Calculated properties

compound; case; theory; B0 [GPa]; observed
rock-salt YS; pressure: 1 GPa; PET-OMAD-S (machine-learned potential); 101; YS (Fm-3m) at ambient pressure: bulk modulus 96.95 GPa (single crystal, from ultrasonic single-crystal elastic constants)